[HSE06 hybrid DFT] In2SSe2 (Cm, no. 8): calculated lowest direct bandgap = 1.255 eV
[HSE06 hybrid DFT] MgO (R3m), on the lattice of ZnO: calculated lowest direct bandgap = 5.249 eV [measured: unstrained MgO (Fm-3m): band gap = 7.8 eV]
[r²SCAN+D3(BJ)-ATM] CdZn4S2Se3 (R3m): calculated lowest direct bandgap = 1.786 eV
[SevenNet-l3i5+D3(BJ) (machine-learned potential)] Br2I2LaO4Y3 (I4mm, no. 107): bulk elastic modulus = 27 GPa
[evGW@r²SCAN] AlGaIn2Se4 (P1, no. 1): calculated electronic band gap = 2.03 eV
[MACE-MPA-0 (machine-learned potential)] BaSr3ZnAu (Pmm2) (remark: doubtful: the cell and its end members may not have kept one structure): ΔE_mix vs. P4/mmm Sr4ZnAu and P4/mmm Ba4ZnAu = 6.020 meV atom⁻¹
[TM] Bi2IrLiO6 (R3, no. 146): volume per atom = 12.3 Å3/atom
[BLYP] AgPt4Ti5 (Pmmm, no. 47): calculated electronic band gap = 0.00 eV
[HSE06 hybrid DFT] alpha-tin, +2.4% biaxial strain parallel to (001), zero out-of-plane strain: E(ε) − E(0) = 11.73 meV atom⁻¹, average in-plane stress (tensile positive) = 2.140 GPa
[revPBE0] B2O6PtSr (R-3, no. 148), at 4 GPa: calculated lowest direct bandgap = 5.075 eV
[DFT-LDA] Au2CaSb2Sr3 (P-4m2, no. 115): electron effective mass m* = 0.12 m₀
[DFT (PBEsol)] FLaTe (R-3m, no. 166) (remark: without LO-TO splitting): top zone-centre optical mode = 351 cm^-1
[DFT (PBEsol)] Na2ZrCl6 (sodium zirconium chloride) (I4/m, no. 87): volume per atom = 26.9 Å3/atom
[GW (G0W0 from HSE06)] Al5AsSb4 (I-4): calculated lowest direct bandgap = 2.336 eV
[r2SCAN meta-GGA] LuNaTe2 (R-3m, no. 166), same cell size and shape as NaLaTe2: mean NN distance = 3.204 Å, mean Lu-site bond distance (CN = 6) = 3.136 Å
[DFT (PBEsol)] Al4S2Se3 (C2/m, no. 12) (remark: without LO-TO splitting): top zone-centre optical mode = 361 cm^-1
[DFT (PBEsol)] Li2TlP (Fm-3m): longitudinal sound velocity vl (polycrystalline) = 3.435 km/s, transverse elastic wave velocity in the polycrystal = 1.793 km/s, θD from the mean sound velocity = 231.4 K
[PBEsol+DMFT] Cu2Al3GaO8 (R-3m): maximum dynamically screened moment of a d shell in the paramagnetic state = 0.948 Bohr magnetons, maximum short-time (τ = 0) d-shell moment = 0.976 Bohr magnetons
[PET-OMat-S (machine-learned potential)] Al3As8Ga5 (P3m1, no. 156): volume per atom = 23.7 Å3/atom
[GAM] BaRaSe2 (Pmmm), 3 + 3 superlattice: direction-averaged optical dielectric constant = 4.911, static refractive index n(0) averaged over directions = 2.216
[r2SCAN meta-GGA] ClS3Tl (R3m, no. 160): volume per atom = 30.1 Å3/atom
[HSE06 hybrid DFT] Ag2CdS2Se2Si (Fmm2, no. 42): calculated electronic band gap = 1.56 eV
[SevenNet-l3i5 (machine-learned potential)] Cu2MgY (Fm-3m, no. 225): bulk elastic modulus = 72 GPa
[r²SCAN+rVV10] GeHgS (P3m1, no. 156), (0001) in-plane biaxial strain of +2.4%: strain perpendicular to the (0001) plane = -2.809 %
[DFT (PBEsol)] Al2CuTa3 (P2/m, no. 10): E_form = -0.11 eV atom⁻¹
[mBEEF] Hf3N4Ta (P4/mmm, no. 123), same cell size and shape as Hf3ZrN4: density of electronic states g(E) within roughly 0.2 eV on either side of the Fermi level = 0.291 states/eV per atom
[r2SCAN meta-GGA] BrHK2S (P21/m, no. 11): frequency of the lowest Γ-point optical mode (negative values denote imaginary frequencies) = 45.97 cm^-1, direction-averaged optical dielectric constant = 2.560, static refractive index n(0) averaged over directions = 1.600
[PET-OMAD-S (machine-learned potential)] In2Te5 (diindium pentatelluride) (I4/m, no. 87), (001) in-plane biaxial strain of -1.5% (remark: without LO-TO splitting): top zone-centre optical mode = 189 cm^-1
[DFT (PBEsol)] Ca2Sb2Sr (P-3m1, no. 164): hole effective mass (harmonic mean over directions) = 0.410 m₀, polycrystalline shear modulus in the Voigt-Reuss-Hill approximation = 17.14 GPa, Young's modulus E in the Hill approximation = 43.74 GPa, C11 = 59.87 GPa, C12 = 27.14 GPa
[HSE12] In3O6Sc (P-6m2, no. 187): calculated electronic band gap = 3.29 eV
[BEEF-vdW] rock-salt tin monotelluride (Fm-3m, no. 225), uniaxial strain ∥ [110]: +1%: calculated lowest direct bandgap = 0.244 eV [measured: unstrained SnTe (NaCl type, Fm-3m): band gap = 0.18 eV (at L)]
[DFT (PBEsol)] scheelite-type barium tungstate (I41/a, no. 88), at 4.5 GPa (remark: without LO-TO splitting): top zone-centre optical mode = 932 cm^-1 [measured: BaWO4 (scheelite, I41/a) at ambient pressure: highest zone-centre phonon = 926 cm⁻¹ (single crystal, 300 K, Raman scattering)]